DFT results

## CrW₂, (101)-cut slab, roughly 12 Å in thickness, a {310} face of the cubic parent, outermost tungsten substituted with molybdenum
HISS results
work function: 3.32 eV

## In₄BaGe₂ [P4₂/mnm, no. 136], (001) slab, film thickness 4.5 Å
GGA-PBEsol results
remark: doubtful
density of states within about 0.2 eV of the Fermi level: 0.297 states/eV per atom

## L12 Fe3Ga [Pm-3m]
r²SCAN results
volume: 12.1 Å³ per atom
experimental value: volume = 12.45 Å³/atom (diffraction)

## AuV₁₂Si₃ [Pmmm, no. 47], Mn atom occupying a vanadium lattice site (Mn_V) (site 4 of 5), 1 of 24 replaced
r²SCAN results
lattice constant a: 4.707 Å
lattice constant b: 4.708 Å
lattice constant c: 9.411 Å
mean distance from the doped site to its 14 nearest neighbours: 2.717 Å
change in volume per atom: -0.832 %

## InSnAgSe₃ [Cmcm, no. 63]
r²SCAN results
mean electron mass: 0.25 electron masses

## Ca, (0001) film, about 13 Å thick, with Sr for the outermost Ca
EV93 results
density of states within about 0.2 eV of the Fermi level: 1.427 states/eV per atom

## K2PdS2 [Immm], (100) surface, 5.4 Å film
optB88-vdW results
remark: doubtful: it includes the strain energy of another functional's geometry
surface energy: 0.99 J/m²

## Pt₂Ir₂La₂P₃ [I-4m2, no. 119], (100) slab, film thickness 8.2 Å
GGA-PBEsol results
work function: 4.09 eV